Calculated properties

We ran PBEsol on TaWC2 (P4/mmm) and found that its ΔHf is -0.24 eV/atom.
When intermetallic Au5Ag2 (#166) ((0001) biaxial strain, ε = -0.75%) is calculated with PBE, the unit-cell parameter a is 2.896 Å, the length of lattice vector c is 51.31 Å, the density is 16.05 g/cm³, the average nearest-neighbor distance is 2.896 Å, the minimum first-shell coordination distance d_min of Au is 2.896 Å and the maximum first-shell Au–neighbour separation r_max is 2.986 Å.
When GeSnO2 (Pma2) is calculated with HSE06@PBE, the theoretical band gap is 2.64 eV.
We ran PET-OMat-S (machine-learned potential) on the platinum cobalt ruthenium silicide Pt2CoRuSi4 (#6) and found that its lowest Γ-point phonon frequency excluding acoustic modes (imaginary reported as negative) is 84.25 1/cm.
We ran LDA on the barium lanthanum iron oxide Ba2LaFe3O9 (#164) (under 5 GPa) and found that its unit-cell parameter a is 5.380 Å, its length of lattice vector c is 6.560 Å, its density is 7.321 g/cm³, its average nearest-neighbor distance is 2.050 Å, its minimum first-shell coordination distance d_min of O is 1.893 Å and its maximum first-shell O–neighbour separation r_max is 1.909 Å.
We ran PBE on AgTlTeO3 (Iba2) and found that its theoretical smallest direct gap is 2.053 eV.
When calcium silicon nitride (#187) is calculated with rev-vdW-DF2, the atomic volume is 18.9 Å3/atom. In the lab, CaSiN2 (Pbca) shows a volume of 12.11 Å³/atom (150 K, diffraction).
We ran PBEsol on silicon carbide (#156) ((10-10) biaxial strain, ε = -2.4%) and found that its length of lattice vector c is 12.29 Å, its density is 3.352 g/cm³, its average nearest-neighbor distance is 1.855 Å, its minimum first-shell coordination distance d_min of C is 1.853 Å, its maximum first-shell C–neighbour separation r_max is 1.877 Å and its out-of-plane strain normal to (10-10) is 0.905 %. In the lab, unstrained SiC (α (hexagonal), P63mc) shows a density of 3.21 g/cm³.
We ran MACE-MPA-0 (machine-learned potential) on the zinc cadmium oxide ZnCdO2 (#123) ((100) biaxial strain, ε = +1.2%) and found that its lowest Γ-point phonon frequency excluding acoustic modes (imaginary reported as negative) is -120.0 1/cm.
We ran PBE on RuPtGeSi (#4) ((010) biaxial strain, ε = -2.25%) and found that its maximum first-shell Pt–neighbour separation r_max is 3.045 Å and its out-of-plane strain normal to (010) is 3.159 %.
When the scandium indium nitride Sc7InN8 (#10) is calculated with PBE, the ΔHf is -1.62 eV/atom.
We ran r2SCAN+D3(BJ) on zincblende zinc selenide and found that its theoretical band gap is 1.94 eV. In experiments on it, the band gap is 2.7 eV (p-type).
When Sr2RuTaO6 (P4/mmm) (+1.6% biaxial strain in the (001) plane, other dimensions held) is calculated with SCAN, the net magnetic moment μ is 0.10 μ_B/atom.
We ran GW (G0W0 from PBE) on AlBN2 (#160) (+1% [0001] uniaxial strain) and found that its theoretical smallest direct gap is 5.425 eV.
When the calcium manganese oxide Ca3Mn2O7 (#63) (biaxially strained by -3.6% in the (001) plane, cell otherwise fixed) is calculated with PBEsol (remark: doubtful), the strain energy is 41.73 meV atom⁻¹.
When the indium gallium aluminum oxide InGaAl2O6 (#8) ((001) biaxial strain, ε = +1%) is calculated with r2SCAN+rVV10 (remark: doubtful), the directionally averaged hole effective mass (harmonic mean) is 5.542 m0.